Computed values

Crystal	Symmetry	System	Method	Remark	Result	measured
MoSc2C2	C2/c, monoclinic	-	r2SCAN+SOC	-	average volume per atom 14.0 Å^3/atom	-
Cd2NaKAs2	P4mm, tetragonal	-	DFT-LDA	-	calculated energy band gap 0.00 eV	-
LaLiTe2	R-3m, rhombohedral	-	optB88-vdW	-	E_f -1.45 eV per atom	-
AsTe2	P2_1, monoclinic	-	optB88-vdW	-	electronic DOS in a window of about ±0.4 eV centered on the Fermi energy 0.264 states/eV per atom	-
Sc2CdGa	Fm-3m	on the lattice of Sc2ZnGa	HSE	-	lowest q = 0 optical phonon frequency ν_opt (minus sign if imaginary) 151.3 cm-1	-
Zr2AuCd	P4mm	-	r²SCAN	-	calculated energy band gap 0.00 eV	-
dhcp Pd	P6_3/mmc, hexagonal	-	rMS-RPBEl	-	electronic DOS in a window of about ±0.2 eV centered on the Fermi energy 2.071 states/eV per atom; mean Fermi velocity ⟨vF⟩ 2.486 10⁵ m/s	-
CdRbSbBr3Cl3	P1, triclinic	-	HSE	-	calculated energy band gap 3.95 eV	-
SiP	R3m, rhombohedral	-	rev-vdW-DF2	-	calculated energy band gap 0.18 eV	SiP (Cmc21): band gap = 1.71 eV
PbInSb	P3m1, trigonal	-	AM05	-	average volume per atom 30.4 Å^3/atom	-
Ta2O5	Pmmn	-	HSE03	-	calculated energy band gap 3.60 eV	Ta2O5 (phase not stated): band gap = 3.9 eV
CdZn3As4O14	P1, triclinic	-	GGA-PBEsol	-	average volume per atom 12.3 Å^3/atom	-
GaNi4Lu	F-43m, cubic	-	GGA-PBEsol	-	E_f -0.45 eV per atom	-
Hg2MgSSe2	Immm, orthorhombic	-	optB88-vdW	doubtful: it includes the strain energy of another functional's geometry	E_f -0.47 eV per atom	-
PdNi5Na4	Cm, monoclinic	-	GGA-PBEsol	-	ΔE_mix vs. Immm Na2Pd3 and Immm Na2Ni3 -1.162 meV atom⁻¹; Voigt-Reuss-Hill Poisson ratio ν_VRH 0.309; polycrystalline longitudinal sound velocity 4.417 km s⁻¹; transverse elastic wave velocity in the polycrystal 2.321 km s⁻¹; θD^el 298.9 K	-
Ga4Al3P7	R3m	-	HISS	-	calculated direct gap Eg,dir 3.117 eV; harmonic mean of the directional hole effective masses 0.323 m_e	-